DFT results

Q: What does r2SCAN give for MnCoPtAl in No. 216?
A: The net spin moment is 1.3 μ_B/atom.

In the lab, RuAl (Pm-3m) shows a band gap of 0 eV (metallic, no gap).
Q: What does HSE06 give for RuAl in No. 67?
A: The theoretical electronic band gap is 0.0 eV.